{"formula": "PtSe₂", "sg": "P3̄m1", "xc": "optB86b-vdW", "volume [Å³ per atom]": 21, "experimental value": "volume 20.18 Å³/atom (diffraction)"}
{"formula": "Cs2AgBiBr6", "sg": "Fm-3m", "xc": "r²SCAN-L", "lattice constant a [Å]": 11.347, "experimental value": "a = 11.27 Å (cubic double perovskite, single crystal, single-crystal X-ray diffraction)"}
{"formula": "Li2In2SiSe6", "sg": "Cc", "xc": "BLYP", "volume [Å³ per atom]": 29, "experimental value": "volume 25.07 Å³/atom (296 K, diffraction)"}
{"formula": "Ba₄Ag₃Ge₂₀", "sg": "Pm3̄n", "xc": "LAK", "lattice constant a [Å]": 11.117, "experimental value": "a = 10.84 Å (diffraction)"}
{"formula": "Ca3WO6", "sg": "P21/c", "xc": "PBE", "formation energy [eV per atom]": -2.8, "experimental value": "formation enthalpy -2930 kJ/mol (298 K, thermochemical tables)"}
{"formula": "orthorhombic LaGaO₃", "sg": "Pnma", "xc": "BLYP", "static dielectric constant": 33, "experimental value": "static permittivity 27 (by microwave measurement, on a polycrystal)"}
{"formula": "chalcopyrite AgGaSe₂", "xc": "r2SCAN", "volume [Å³ per atom]": 25, "experimental value": "volume 24.42 Å³/atom (diffraction)"}
{"formula": "rock-salt DyAs", "xc": "PBEsol", "volume [Å³ per atom]": 24, "experimental value": "volume 24.14 Å³/atom (diffraction)"}
{"formula": "galenobismutite (PbBi₂S₄)", "xc": "revTPSS", "volume [Å³ per atom]": 25, "experimental value": "volume 24.86 Å³/atom (diffraction)"}
{"formula": "CuCrO2", "sg": "R-3m", "xc": "r²SCAN0", "spin moment of Cr [μB]": 2.48, "experimental value": "ordered moment 2.8 μB (for Cr, give or take 0.2, the largest moment of an elliptical helix, at 5 K, by neutron diffraction, on a single crystal)"}
{"formula": "rutile SnO₂", "xc": "revPBE", "elastic constant C33 [GPa]": 363, "elastic constant C44 [GPa]": 81.8, "elastic constant C66 [GPa]": 170, "experimental value": "C33 449 GPa (single crystal, ultrasonic pulse superposition), C44 103 GPa (single crystal, ultrasonic pulse superposition), C66 207.4 GPa (cassiterite (rutile structure), 298 K)"}
{"formula": "La₂S₃", "sg": "Pnma", "xc": "vdW-DF-cx", "formation energy [eV per atom]": -2.3, "experimental value": "formation enthalpy -1287 kJ/mol (orthorhombic)"}
{"formula": "Na2In2GeS6", "sg": "Cc", "xc": "r²SCAN+rVV10", "lattice constant a [Å]": 12.164, "lattice constant b [Å]": 7.771, "lattice constant c [Å]": 12.294, "cell angle β [degrees]": 109.05, "experimental value": "a = 12.165, b = 7.821, c = 12.236 Å (single crystal, 293 K, single-crystal X-ray diffraction, on the paper's own axes)"}
{"formula": "Na₂Ti₃O₇", "sg": "P2₁/m", "case": "geometry: r2SCAN", "xc": "HSE06 with spin-orbit coupling", "calculated band gap [eV]": 4.8, "experimental value": "optical gap 3.7 eV (pristine, undoped, UV-vis diffuse reflectance)"}
{"formula": "half-Heusler TiNiSn", "sg": "F4̄3m", "xc": "HSEsol", "elastic constant C33 [GPa]": 266, "elastic constant C44 [GPa]": 79.1, "elastic constant C66 [GPa]": 79.1}
{"formula": "InSb₂S₄Cl", "sg": "C2/m", "xc": "MS2", "lattice constant a [Å]": 20.250, "lattice constant b [Å]": 3.855, "lattice constant c [Å]": 11.726, "cell angle β [degrees]": 119.58, "experimental value": "a = 19.877, b = 3.852, c = 11.484 Å (293 K, X-ray diffraction, on the paper's own axes)"}
{"formula": "Cs2CrO4", "sg": "Pnma", "xc": "r2SCAN", "volume [Å³ per atom]": 21, "experimental value": "volume 20.71 Å³/atom (diffraction)"}
{"formula": "cyclohexasulfur (S)", "xc": "r²SCANh", "volume [Å³ per atom]": 26, "experimental value": "volume 23.56 Å³/atom (183 K, diffraction)"}
{"formula": "monoclinic perovskite BiMnO₃", "sg": "C2/c", "xc": "r²SCAN+D4", "lattice constant a [Å]": 9.557, "lattice constant b [Å]": 5.509, "lattice constant c [Å]": 9.649, "cell angle β [degrees]": 108.09, "experimental value": "a = 9.541, b = 5.613, c = 9.863 Å (polycrystal, 300 K, neutron powder diffraction, on the paper's own axes)"}
{"formula": "NZP-type RbTi₂(PO₄)₃", "xc": "B3LYP", "volume [Å³ per atom]": 13, "experimental value": "volume 12.97 Å³/atom (295 K, diffraction)"}
{"formula": "corundum-type Mg₄Nb₂O₉", "xc": "B3LYP", "remark": "of the electrons alone, at long wavelengths", "refractive index": 1.91, "birefringence": 0.0208}
{"formula": "Pb₂MnO₄", "sg": "P4̄2₁c", "xc": "HSE06+D3", "spin moment of Mn [μB]": 2.57}
{"formula": "yellow-phase CsSnI₃", "sg": "Pnma", "case": "geometry optimized at the r²SCAN+rVV10 level", "xc": "HSE06", "calculated band gap [eV]": 2.7}
{"formula": "zinc-blende BeS", "sg": "F4̄3m", "xc": "RPBE", "lattice constant a [Å]": 4.917, "experimental value": "a = 4.862 Å (zinc blende)"}
{"formula": "cubic Laves phase TaCo₂", "xc": "optB88-vdW", "formation energy [eV per atom]": -0.2}
{"formula": "Nd₂Te₃", "sg": "Pnma", "xc": "r²SCAN+D4", "formation energy [eV per atom]": -1.7, "experimental value": "Nd2Te3 (phase not stated): formation enthalpy -190 kcal/mol, or -1.65 eV/atom (298 K)"}
{"formula": "zircon-type TmPO₄", "xc": "optB86b-vdW", "elastic constant C33 [GPa]": 381, "elastic constant C44 [GPa]": 82.8, "elastic constant C66 [GPa]": 20.8, "experimental value": "C44 67 GPa (zircon, earlier measurement), C66 16 GPa (zircon, earlier measurement)"}
{"formula": "chalcopyrite AgInTe₂", "xc": "r2SCAN", "lattice constant a [Å]": 6.526, "lattice constant c [Å]": 12.842, "experimental value": "a = 6.42, c = 12.59 Å (chalcopyrite, 298 K)"}
{"formula": "CoGa₃", "sg": "P4₂/mnm", "xc": "r2SCAN", "volume [Å³ per atom]": 15, "experimental value": "volume 15.64 Å³/atom (diffraction)"}
{"formula": "rock-salt CeS", "xc": "MS2", "elastic constant C33 [GPa]": 209, "elastic constant C44 [GPa]": 26.1, "elastic constant C66 [GPa]": 26.1}
{"formula": "NaCl-type CsF", "xc": "PBE0", "calculated band gap [eV]": 7.9, "experimental value": "band gap 9.9 eV"}
{"formula": "K2B4O7", "sg": "P-1", "xc": "r²SCANh", "calculated least direct gap [eV]": 6.43}